DFT results

Compound; Space group; Case; Theory; Remark; Result; observed
YZrSn₄; #216; -; LDA; without LO-TO splitting; highest-frequency Γ mode without LO–TO splitting 213 cm^-1; -
K₂ThGeSeS₃; #6; -; LAK; doubtful: it includes the strain energy of another functional's geometry; formation energy from the elements -1.50 eV/atom; -
Ge₂TeSe₄S₂; #5; -1% uniaxial strain along [010]; r²SCAN+rVV10; -; lowest zone-centre optic mode frequency (negative when imaginary) 64.84 cm^-1; -
zircon ScVO₄; -; -; HSE06; -; calculated bandgap energy 4.23 eV; optical gap = 3.49 eV (77 K, lowest band of the luminescence excitation spectrum)
GeSi₂; #141; +1.6% biaxial strain in the (001) plane; PBEsol; -; V/N 21.2 A^3/atom; -
Sc₂In₂O; #166; -; optPBE-vdW; -; near-Fermi-level density of states (DOS, window half-width ≈ 0.2 eV) 0.459 states/eV per atom; -
ZrSnS₂Se₂; #8; -; r²SCAN+D3(BJ); -; "cell length a 13.62 Å; b-axis length 3.728 Å; c-axis length 6.535 Å; ρ 4.833 g/cm3; mean nearest-neighbour (NN) spacing 2.599 Å; angle between the a and c axes of the conventional cell 116.5 °"; -
LuWO₄; #13; at 20 GPa; HSE06; doubtful: the run may have ended in a false, metastable or unconverged electronic or spin state; near-Fermi-level density of states (DOS, window half-width ≈ 0.4 eV) 0.221 states/eV per atom; -
In₃Ga₅P₂As₆; #160; +1.6% biaxial strain in the (0001) plane, other dimensions held; PBEsol; -; "energy relative to the unstrained structure 5.737 meV atom⁻¹; mean in-plane stress (negative in compression) 2.306 GPa"; -
Cu2CdSiS4; Pmn21; +1.5% uniaxial strain along [010]; SevenNet-0 (machine-learned potential); -; V/N 19.7 A^3/atom; unstrained Cu2CdSiS4 (Pmn21): volume = 19.24 Å³/atom (diffraction)
Na₂TiTeO₆; #148; -; PBEsol; -; "elastic stiffness c13 84.47 GPa; elastic stiffness c33 265.0 GPa; elastic stiffness c44 57.40 GPa; Voigt-Reuss-Hill Poisson ratio ν_VRH 0.277; polycrystalline longitudinal sound velocity 7.327 km/s; polycrystalline shear wave velocity 4.070 km/s"; -
SiSSe; #12; -4.5% biaxial strain in the (001) plane; DD-r²SCANH; -; calculated bandgap energy 4.10 eV; -
Ba₄MgAl; #123; -; r²SCAN; -; lowest zone-centre optic mode frequency (negative when imaginary) 23.61 cm^-1; -
LiN₃; #12; -; PBEsol; -; V/N 10.6 A^3/atom; -
YPtPdIn; F-43m; -; BEEF-vdW; -; lowest zone-centre optic mode frequency (negative when imaginary) 69.94 cm^-1; -
CsBe₄P₂As; #123; -; PET-MAD-S 1.6 (machine-learned potential); -; "lowest zone-centre optic mode frequency (negative when imaginary) 61.15 cm^-1; mean phonon thermal conductivity κ_ph at a temperature of 300 K 7.102 W/m·K; phonon thermal conductivity perpendicular to the c-axis at 300 K 9.761 W/m·K; phonon thermal conductivity along the c-axis at 300 K 1.785 W/m·K; average lattice thermal conductivity of the isotopically pure crystal at 300 K 7.102 W/m·K"; -
LaPtCu2; R3m; -; HSE06; without LO-TO splitting; highest-frequency Γ mode without LO–TO splitting 209 cm^-1; -
RbNaTeCl₆; #149; -3.6% uniaxial strain along [1-100]; DD-RSH-CAM; -; calculated bandgap energy 5.46 eV; -
ordered In₀.₅Ga₀.₅Sb; #156; -; PBEsol; without LO-TO splitting; highest-frequency Γ mode without LO–TO splitting 204 cm^-1; -
NaAuP₂; #8; -; PBEsol; "doubtful; without LO-TO splitting"; highest-frequency Γ mode without LO–TO splitting 475 cm^-1; -
SrAg₂PbCl₆; #148; +1.5% uniaxial strain along [1-100]; MN12-SX; doubtful: the k-points may have missed a band edge, or a crossing of bands; calculated bandgap energy 4.58 eV; -
BaSrPtSi; #160; -; PBEsol; -; formation energy from the elements -0.71 eV/atom; -
SrBi₂S₆; #162; -1% uniaxial strain along [1-100]; HSE06; -; calculated bandgap energy 0.74 eV; -
α-SnS; Pnma; -1.2% biaxial strain in the (010) plane; PBEsol; doubtful: it relaxed to a cell whose proportions differ from the given one's by over 8%; V/N 23.0 A^3/atom; unstrained SnS (Pnma): volume = 24.19 Å³/atom (diffraction)
InB₃N₄; #215; at 6 GPa; GFN1-xTB (tight binding); -; V/N 8.0 A^3/atom; -
NbV₂C; #63; -; r²SCAN+SOC; -; near-Fermi-level density of states (DOS, window half-width ≈ 0.2 eV) 0.452 states/eV per atom; -
BaCrNiAs2; I-4m2; +1.2% biaxial strain in the (100) plane; LDA; -; magnetic moment 0.39 μB/atom; -
Mg₂Hg₄Se₅Te; #156; -; SG4; -; formation energy from the elements -0.46 eV/atom; -
B₂AsSb; #160; -; PBEsol; -; calculated direct band gap 1.382 eV; -
Zn₇Se₂Te₅; #160; -; Stillinger-Weber (force field); -; "elastic stiffness c44 24.31 GPa; Voigt-Reuss-Hill Poisson ratio ν_VRH 0.322; polycrystalline longitudinal sound velocity 4.288 km/s; polycrystalline shear wave velocity 2.197 km/s; Debye temperature (elastic) 245.1 K"; -
MoSe₂; #166; -; BEEF-vdW; without LO-TO splitting; highest-frequency Γ mode without LO–TO splitting 286 cm^-1; MoSe2 (bilayer, P63/mmc): highest zone-centre phonon = 354 cm⁻¹ (few layers, 2 layers, 4 K, near-resonant Raman)
Be₃Zn₂S₅; #160; -; PBEsol; without LO-TO splitting; highest-frequency Γ mode without LO–TO splitting 631 cm^-1; -